With GGA-PBEsol, we obtain for In3GaScAlN6 (space group Cm) a mean atomic volume of 13.7 Å3/atom.
Calculations on Sn2SeTe (space group C2/m) with PET-OMat-S (machine-learned potential) yield a mean atomic volume of 30.2 Å3/atom.
With GGA-PBEsol, we obtain for cesium hexafluoroarsenate (space group R-3) a mean atomic volume of 17.1 Å3/atom.
Calculations on InGaAs2 (space group R3m) with GGA-PBE yield a mean atomic volume of 26.7 Å3/atom.
With MACE-MPA-0 (machine-learned potential), we obtain for In2Ga2P3As (space group Pmm2) a mean atomic volume of 24.4 Å3/atom.
With PET-OMat-S (machine-learned potential), we obtain for MnP-type platinum monogermanide a mean atomic volume of 16.8 Å3/atom. In the lab, PtGe (Pnma) shows a volume of 16.14 Å³/atom (diffraction).
Calculations on Si2GeO6 (space group C222) with r²SCAN yield a mean atomic volume of 14.5 Å3/atom.
With SevenNet-0 (machine-learned potential), we obtain for Ruddlesden-Popper Ba2PbO4 (space group I4/mmm) a mean atomic volume of 18.5 Å3/atom. In the lab, it shows a volume of 17.53 Å³/atom (diffraction).
Calculations on Cs2PtC2 (space group P-3m1) with r²SCAN yield a mean atomic volume of 29.4 Å3/atom. Experimentally, it has a volume of 28.71 Å³/atom (diffraction).
Calculations on Ta2TiC3 (space group Immm) with GGA-PBE yield a mean atomic volume of 10.9 Å3/atom.
With PET-OMat-S (machine-learned potential), we obtain for fcc iridium a mean atomic volume of 14.5 Å3/atom. Measurements on Ir (Fm-3m) find a volume of 14.15 Å³/atom (diffraction).
Calculations on HgTe (space group F-43m) with SevenNet-0 (machine-learned potential) yield a mean atomic volume of 37.0 Å3/atom. In experiments on it, the volume is 33.70 Å³/atom (diffraction).